Within MACE-MPA-0 (machine-learned potential), Cs$_{3}$Rb$_{3}$Au$_{2}$Ge$_{8}$ (Pmm2) is found to have an average volume per atom of 36 Å³/atom. GeSiO4 (C2) was studied in PBE, where its average volume per atom equals 16 Å³/atom. YLuTaNbO$_{8}$ (P2) was studied in MACE-MPA-0 (machine-learned potential), where its average volume per atom equals 12 Å³/atom. In experiments on PtS2 (P-3m1), the volume is 18.26 Å³/atom (diffraction). PtS2 (Pnnm) was studied in PBEsol, where its average volume per atom equals 18 Å³/atom. When CaAu2Si2 (I4/mmm) is measured, the volume is 18.70 Å³/atom (diffraction). CaAu$_{2}$Si$_{2}$ (Fmmm) was studied in PBEsol, where its average volume per atom equals 19 Å³/atom. TlSbPBr (R3m) was studied in CHGNet 0.3.0 (machine-learned potential), where its average volume per atom equals 30 Å³/atom. Within r2SCAN, ordered Si$_{0.125}$Ge$_{0.875}$ (R3) is found to have an average volume per atom of 21 Å³/atom. Zr2TaAu (Ama2) was studied in PBEsol, where its average volume per atom equals 19 Å³/atom. CuAu-type NiPt was studied in SevenNet-l3i5 (machine-learned potential), where its average volume per atom equals 13 Å³/atom. Ga2AlInO6 (R3) was studied in PBEsol, where its average volume per atom equals 10 Å³/atom. Experiment gives H2MgO2 (P-3m1) a volume of 8.15 Å³/atom (diffraction). Within MACE-MPA-0+D3(BJ) (machine-learned potential), brucite (H$_{2}$MgO$_{2}$) is found to have an average volume per atom of 8 Å³/atom. ordered W$_{0.5}$Mo$_{0.5}$Se$_{2}$ (Pmma) was studied in PBE+D3(BJ), where its average volume per atom equals 20 Å³/atom. Within PET-OMat-S (machine-learned potential), TiTaGe$_{2}$Si$_{2}$ (F222) is found to have an average volume per atom of 15 Å³/atom. Within PBEsol, VAlO$_{3}$ (R$\bar{3}$) is found to have an average volume per atom of 9 Å³/atom. In the lab, Al (Fm-3m) shows a volume of 16.60 Å³/atom (diffraction). Al was studied in r2SCAN, where its average volume per atom equals 16 Å³/atom. Mn2CoAuAl4 (Pmmm) was studied in PET-OMat-S (machine-learned potential), where its average volume per atom equals 14 Å³/atom. When AgO4I (I41/a) is measured, the volume is 14.51 Å³/atom (diffraction). Within r2SCAN, AgO$_{4}$I (I4$_{1}$/a) is found to have an average volume per atom of 14 Å³/atom. Within PET-OMat-S (machine-learned potential), InAuCuSb (P3m1) is found to have an average volume per atom of 21 Å³/atom. ordered Hf$_{0.25}$Zr$_{0.75}$O$_{2}$ (I$\bar{4}$2m) was studied in PET-OMAD-S (machine-learned potential), where its average volume per atom equals 11 Å³/atom. As measured, InSb (F-43m) has a volume of 33.85 Å³/atom (diffraction). wurtzite InSb (P6$_{3}$mc) was studied in MACE-MPA-0+D3(BJ) (machine-learned potential), where its average volume per atom equals 35 Å³/atom. MgGeSi$_{2}$O$_{6}$ (R3) was studied in LDA, where its average volume per atom equals 11 Å³/atom. Experimentally, TeO3 (R-3c) has a volume of 11.27 Å³/atom (diffraction). TeO$_{3}$ (R$\bar{3}$c) was studied in MACE-MPA-0 (machine-learned potential), where its average volume per atom equals 12 Å³/atom. Within PBEsol, La2Ni2In (P4/mbm) is found to have an average volume per atom of 22 Å³/atom. In the lab, MoCo2B4 (Immm) shows a volume of 8.34 Å³/atom (diffraction). Within MACE-MPA-0 (machine-learned potential), MoCo2B4 (Immm) is found to have an average volume per atom of 8 Å³/atom. Cs$_{2}$HgS$_{2}$ (Pbam) was studied in PBEsol, where its average volume per atom equals 36 Å³/atom. As measured, NiGe (Pnma) has a volume of 13.40 Å³/atom (diffraction). NiGe (R-3m) was studied in SevenNet-0 (machine-learned potential), where its average volume per atom equals 14 Å³/atom. Within PBEsol, Nb$_{2}$WMo$_{2}$ (R$\bar{3}$m) is found to have an average volume per atom of 16 Å³/atom. Experimentally, VO2 (P42/mnm) has a volume of 9.77 Å³/atom (diffraction). rutile VO$_{2}$ (P4$_{2}$/mnm) was studied in PBE, where its average volume per atom equals 10 Å³/atom. Within r2SCAN, Sc$_{3}$GaBAl$_{3}$N$_{8}$ (Pm) is found to have an average volume per atom of 12 Å³/atom. Within PBEsol, ordered Hf$_{0.5}$Zr$_{0.5}$Se$_{2}$ (R$\bar{3}$m) is found to have an average volume per atom of 21 Å³/atom. Measurements on BaZrO3 (Pm-3m) find a volume of 14.73 Å³/atom (diffraction). Within PBE, cubic BaZrO$_{3}$ is found to have an average volume per atom of 15 Å³/atom. Within r2SCAN, Nb$_{2}$TaCN$_{2}$ (I4mm) is found to have an average volume per atom of 11 Å³/atom.